Simulation summary

PBE run on sodium hydroxide (C2/c, #15) finished: average volume per atom = 11.4 Å³/atom; vs expt.: NaOH (P21/m): volume 10.98 Å³/atom (diffraction)
r2SCAN run on K2NiO3 (C2/m) finished: average volume per atom = 18.8 Å³/atom